Calculated properties

With HSE06, we obtain for CaTlSeBr [#160] a theoretical smallest direct gap of 3.228 eV.

Calculations on TeSe$_{2}$ [#5] (biaxially strained by -2.25% in the (010) plane, cell otherwise fixed) with HSE06+D3(BJ) yield a theoretical smallest direct gap of 1.343 eV.

With HSE06, we obtain for wurtzite BeTe [P63mc] a theoretical smallest direct gap of 3.537 eV. In the lab, BeTe (zinc blende, F-43m) shows a smallest direct gap of 4.1 eV (300 K, optical reflection).

Calculations on KLiPdF$_{6}$ [#149] (constrained to the RbLiPdF$_{6}$ lattice) with HSE06 yield a theoretical smallest direct gap of 4.604 eV.

With DD-RSH-CAM, we obtain for Al$_{3}$PAsSb [#8] a theoretical smallest direct gap of 1.490 eV.

Calculations on Ag$_{2}$AlF$_{5}$ [#71] with r²SCAN yield a theoretical smallest direct gap of 2.076 eV.

With GW (G₀W₀@r2SCAN), we obtain for In$_{2}$Al$_{3}$GaAs$_{4}$P$_{2}$ [#8] a theoretical smallest direct gap of 1.555 eV.

Calculations on Cu$_{2}$CdSnTe$_{4}$ [#121] with PBE0 yield a theoretical smallest direct gap of 1.244 eV.

Calculations on NaCuC$_{2}$ [#123] (ε_[100] = +1%, uniaxial) with r²SCAN yield a theoretical smallest direct gap of 1.125 eV.

Calculations on Ca$_{3}$Bi$_{2}$ [#164] with PBEsol+U yield a theoretical smallest direct gap of 0.339 eV.

Calculations on BaSiF$_{6}$ [#166] (uniaxial strain ∥ [0001]: +3%, transverse dimensions constant) with HSE06 yield a theoretical smallest direct gap of 9.780 eV, an energy relative to the unstrained cell of 3.871 meV/atom and a uniaxial stress, positive in tension of 2.879 GPa.

With r²SCAN, we obtain for zinc-blende InP [F-43m] (+1.2% shear strain between [110] and [001]) a theoretical smallest direct gap of 0.996 eV. Measurements on unstrained InP (zincblende, F-43m) find a band gap of 1.34 eV (300 K, direct).

Calculations on 3R-CuInO$_{2}$ (+1.2% shear deformation between [0001] and [1-100]) with PBEsol yield a theoretical smallest direct gap of 0.699 eV.

Calculations on Ag$_{2}$Cu$_{2}$TiS$_{4}$ [#121] with HISS yield a theoretical smallest direct gap of 3.213 eV, a hole mass (harmonic mean over directions) of 1.020 m_e, a shear modulus (Hill average) of 22.51 GPa, a Young's modulus (Hill average) of 59.62 GPa, an elastic constant C11 of 93.72 GPa and an elastic constant C12 of 34.47 GPa.

Calculations on Hf$_{2}$TiS$_{3}$Se$_{3}$ [#156] with HSE06+D3(BJ) yield a theoretical smallest direct gap of 1.131 eV.

With HSE06, we obtain for half-Heusler TiCoAs (pressure: 4 GPa) a theoretical smallest direct gap of 2.758 eV.

Calculations on ordered CdS$_{0.75}$Se$_{0.25}$ [#139] (ε_[100] = -1%, uniaxial) with HSE06 yield a theoretical smallest direct gap of 1.762 eV, an energy relative to the unstrained cell of 0.669 meV/atom and a uniaxial stress, positive in tension of -1.036 GPa.

Calculations on LiInAs [#164] with HSE12 yield a theoretical smallest direct gap of 0.696 eV.

With rev-vdW-DF2, we obtain for W$_{2}$SnS$_{3}$Se$_{3}$ [#8] a theoretical smallest direct gap of 0.498 eV.

Calculations on MgHg$_{2}$Se$_{2}$Te [#44] with N12 (remark: doubtful: the gap is so narrow that the bands may be crossed or inverted) yield a theoretical smallest direct gap of 0.081 eV.

Calculations on ordered Si$_{0.75}$Ge$_{0.25}$TeI [#1] ((010) biaxial strain, ε = -1.5%) with sX-LDA yield a theoretical smallest direct gap of 0.955 eV.

With LDA, we obtain for ordered Mg$_{0.4}$Cd$_{0.6}$Te [#160] ((10-10) biaxial strain, ε = -3%) a theoretical smallest direct gap of 0.926 eV. In the lab, Mg0.4Cd0.6Te (alloy, F-43m) shows a band gap of 2.35 eV (film, 5 K).

Calculations on Rb$_{2}$MgCl$_{4}$ [#139] with HSE06 yield a theoretical smallest direct gap of 6.460 eV.

With HSE06, we obtain for Al3GaC2O2 [Fmm2] (-1.6% uniaxial strain along [010]) a theoretical smallest direct gap of 2.234 eV, an energy relative to the unstrained cell of 2.204 meV/atom and a uniaxial stress, positive in tension of -3.900 GPa.

Calculations on CsNaCdO$_{2}$ [#12] with HSE06 yield a theoretical smallest direct gap of 2.692 eV.

Calculations on CdIn4Sb4S [R3m] with B1WC yield a theoretical smallest direct gap of 0.290 eV.

With r2SCAN+rVV10+SOC, we obtain for Rb$_{2}$TlInBr$_{4}$ [#10] a theoretical smallest direct gap of 2.858 eV.

Calculations on ordered ZnS$_{0.4}$Se$_{0.4}$Te$_{0.2}$ [#119] with DD-PBE0+SOC yield a theoretical smallest direct gap of 1.937 eV.

Calculations on LaTlSe$_{2}$ [#194] with MN15-L yield a theoretical smallest direct gap of 2.353 eV.

With evGW0@r2SCAN, we obtain for Ca$_{2}$ZnO$_{3}$ [#9] a theoretical smallest direct gap of 4.791 eV.

Calculations on CdInAlSe$_{3}$Te [#1] (ε_[100] = +1.2%, uniaxial) with HISS yield a theoretical smallest direct gap of 2.469 eV.

With HSEsol, we obtain for ordered Mg$_{0.2}$Hg$_{0.2}$Zn$_{0.6}$Se [#160] a theoretical smallest direct gap of 1.185 eV.